tetragonal strontium zirconium trioxide (space group I4/mcm, no. 140), under uniaxial strain of -3% in the [110] direction, other dimensions fixed / MACE-MPA-0 (machine-learned potential) / strain energy: 10.88 meV/atom / stress along the uniaxial loading direction (positive for tension): -8.283 GPa
VSn₂S₃Se₃ (space group P3m1, no. 156) / GGA-PBEsol / density of states within about 0.2 eV of the Fermi energy: 0.249 states/eV per atom / spin polarization near the Fermi level: 70.40 % / maximum site-projected spin moment: 1.215 Bohr magnetons
Pd₅CaSe (space group P4/mmm, no. 123) / GGA-PBE / density of states within about 0.2 eV of the Fermi energy: 0.370 states/eV per atom
Ga₃PAs₂ (space group P3m1, no. 156) / PET-MAD-S 1.6 (machine-learned potential) / formation enthalpy: -0.5 eV/atom
HfW2VSi4 (space group Pm) / PET-OMat-S (machine-learned potential) / bulk modulus K: 187 GPa
CaMn5Ir2 (space group Amm2) / GGA-PBE / crystal density: 9.120 g/cm3 / mean nearest-neighbour distance: 2.657 Å / unit-cell edge length a: 4.454 Å / b-axis lattice constant: 6.027 Å / unit-cell parameter c: 9.485 Å / ⟨d_NN⟩ (Ca site, 12-fold coordination): 2.883 Å
Ga6NSb5 (space group Cm) / r²SCAN / crystal density: 5.670 g/cm3 / mean nearest-neighbour distance: 2.415 Å / unit-cell edge length a: 15.52 Å / b-axis lattice constant: 4.165 Å / unit-cell parameter c: 9.833 Å / lattice parameter β (conventional cell): 106.4 degrees
ordered Sn₀.₅Ge₀.₅ (space group Fm3̄m, no. 225) / GGA-PBE (remark: doubtful) / average Fermi velocity: 13.49 10⁵ m/s
LiNa₂H₆ (space group P6̄2m, no. 189) / RPBE+D3 / density of states within about 0.2 eV of the Fermi energy: 0.252 states/eV per atom
rock-salt lanthanum monoarsenide, -1.2% (001) biaxial strain / PBE+D3(BJ) / atomic volume: 28 A^3/atom [lab value: unstrained LaAs (Fm-3m): volume = 28.72 Å³/atom (diffraction)]
cubic lead(II) titanate (space group Pm3̄m, no. 221) / GGA-PBEsol / atomic volume: 12 A^3/atom [lab value: PbTiO3 (P4mm): volume = 12.67 Å³/atom (158 K, diffraction)]
ZrMo₇Si₈ (space group Pmmm, no. 47) / MACE-MPA-0 (machine-learned potential) (remark: doubtful: it relaxed to a cell whose proportions differ from the given one's by over 8%) / minimum optical phonon frequency ω_min at the Γ point (imaginary modes negative): -166.3 1/cm